Simulation summary

At the DFT-r2SCAN level, In5NP3As [Imm2] shows a lattice parameter a of 4.093 Å, a cell parameter along the b axis of 4.093 Å, a lattice parameter c of 28.47 Å, a density ρ of 5.264 g/cm3, a mean NN distance of 2.467 Å and a shortest interatomic distance of 2.281 Å.
According to DFT-PBE, the point defect N_O (site 1 of 3) in BaSrTa2O6 [P4/mmm, tetragonal] (x_N = 8.33%) has a lattice parameter a of 4.094 Å, a lattice parameter c of 8.210 Å, an average bond length at the dopant site (2 nearest neighbors) of 2.000 Å and a ΔV/V (per-atom volumes) of 0.104 %.
At the DFT (LDA) level, rock-salt quicklime shows a lattice parameter a of 4.719 Å, a density ρ of 3.544 g/cm3, a mean NN distance of 2.360 Å and a shortest interatomic distance of 2.360 Å. Measurements on it find a = 4.81 Å (powder, X-ray diffraction) and a density of 3.4 g/cm³ (lime, cubic).
At the DFT-PBEsol level, Bi2O2S [I4/mmm] shows a lattice parameter a of 3.816 Å, a lattice parameter c of 11.90 Å, a density ρ of 9.239 g/cm3, a mean NN distance of 2.477 Å and a shortest interatomic distance of 2.300 Å.
According to DFT-PBE, Au substituting for Ni in MnP-type NiSi [Pnma] (6.25% Au) has a lattice parameter a of 5.205 Å, a cell parameter along the b axis of 3.410 Å, a lattice parameter c of 5.649 Å, an average bond length at the dopant site (10 nearest neighbors) of 2.607 Å and a ΔV/V (per-atom volumes) of 2.528 %.
At the DFT-PBE level, cadmium sulphide [P63/mmc, hexagonal] shows a lattice parameter a of 3.883 Å, a lattice parameter c of 6.488 Å, a density ρ of 5.664 g/cm3, a mean NN distance of 2.767 Å and a shortest interatomic distance of 2.767 Å. When CdS (hexagonal, P63mc) is measured, the density is 4.83 g/cm³ (293 K).
At the DFT-PBE level, ceria (cerium dioxide) [Fm-3m, cubic] shows a lattice parameter a of 5.464 Å, a density ρ of 7.009 g/cm3, a mean NN distance of 2.366 Å and an average distance between Ce and its 8 nearest neighbours of 2.366 Å. Experiment gives CeO2 (Fm-3m) a = 5.4 Å (powder X-ray diffraction) and a density of 7132 kg/m³, or 7.132 g/cm³ (296 K).
According to DFT-PBE, In5AlN6 [P3m1] has a lattice parameter a of 3.503 Å and a lattice parameter c of 17.12 Å.
At the DFT-PBE level, BeZnO2 [Pmn21, orthorhombic] (biaxially strained by -2% in the ordered crystal's own (001) plane) shows a lattice parameter a of 2.878 Å, a cell parameter along the b axis of 5.294 Å and a lattice parameter c of 4.803 Å.
According to PBE+D3(BJ), Bi2Te2S [R-3m, rhombohedral] has a lattice parameter a of 4.242 Å, a lattice parameter c of 29.32 Å, a density ρ of 7.689 g/cm3, a mean NN distance of 3.007 Å and an average interlayer spacing of 9.773 Å. Experiment gives it a = 4.238, c = 29.589 Å (tetradymite) and a density of 7.332 g/cm³ (tetradymite, natural mineral).
At the DFT-PBEsol level, YGa2ScN4 [P-42m, tetragonal] shows a lattice parameter a of 4.778 Å, a lattice parameter c of 4.767 Å, a density ρ of 5.024 g/cm3, a mean NN distance of 2.035 Å and an average distance between Y and its 4 nearest neighbours of 2.198 Å.
At the DFT-r2SCAN level, Bi substituting for Zn in Mg2ZnO3 [P-3m1] (1 in 4) shows a lattice parameter a of 3.049 Å, a lattice parameter c of 7.648 Å, an average bond length at the dopant site (6 nearest neighbors) of 2.348 Å and a ΔV/V (per-atom volumes) of 9.005 %.